Crystal & Space group & experimental value & Functional & Result \\
\hline
Mn2CrLi4P3 & P4/nmm & - & r2SCAN & formation energy -0.7 eV per atom \\
Al3AgAs2Te2 & P-4m2 & - & r2SCAN & density 4.64 g/cm³; energy above competing phases 34 meV/atom; cohesive energy 3.49 eV/atom \\
SnMgCa & F-43m & - & HSE06 & computed band gap 1.0 eV \\
FrLiS & P213 & - & r2SCAN & volume 28 Å³ per atom \\
Au2O(BO3) & C2/m & - & r²SCAN+rVV10 & volume 17 Å³ per atom \\
Zr5S9Cl2 & C2/m & - & r2SCAN & density 3.37 g/cm³; energy above competing phases 37 meV/atom; cohesive energy 5.41 eV/atom \\
Pb2YbF6 & P-62m & - & r2SCAN & volume 14 Å³ per atom \\
Zn3LiRbS4 & I-4m2 & - & HSEsol & computed least direct gap 2.83 eV; density 3.72 g/cm³ \\
Na2(HF)4F2·H2O & C2 & - & r²SCAN+rVV10 & formation energy -1.9 eV per atom \\
Cs2GaAlH4 & P21/m & - & r2SCAN & volume 23 Å³ per atom \\
PtBi2O2Br4 & C2/m & - & r²SCAN+rVV10 & density 7.76 g/cm³; cohesive energy 3.46 eV/atom \\
CaFe2O4-type Ru2NaO4 & - & - & r2SCAN & formation energy -1.3 eV per atom \\
VScSi & P4/nmm & - & r2SCAN & density 4.14 g/cm³; energy above competing phases 2 meV/atom; cohesive energy 5.14 eV/atom; states at Fermi level 0.50 per eV per atom \\
Pt2Hf & P6_3/mmc & - & PBE & volume 17 Å³ per atom \\
Co4CaO5 & I-4 & - & r²SCAN+U & net magnetic moment 0.0 μB per atom \\
CrLaO4Cl & C2/m & - & r2SCAN & net magnetic moment 0.0 μB per atom \\
TaAcO4 & Cmc2_1 & - & r²SCANh & computed least direct gap 4.67 eV; density 9.22 g/cm³; energy above competing phases -88 meV/atom \\
CdF2 & P-3m1 & - & r²SCAN+rVV10 & net magnetic moment 0.0 μB per atom \\
WOsLiO6 & P-42_1m & - & r2SCAN & computed least direct gap 0.39 eV \\
NiCs2Sb2 & Ibam & - & r2SCAN & volume 41 Å³ per atom \\
AuRbO2 & Cmcm & volume = 20.89 Å³/atom (diffraction) & r2SCAN & volume 22 Å³ per atom \\
Zr5Ga3B & P63/mcm & - & r2SCAN & formation energy -0.7 eV per atom \\
Ti2AlTlO6 & Cmcm & - & r²SCAN+rVV10 & formation energy -3.0 eV per atom \\
CaPd2Br6 & P-31c & - & r2SCAN & density 5.10 g/cm³; cohesive energy 2.97 eV/atom \\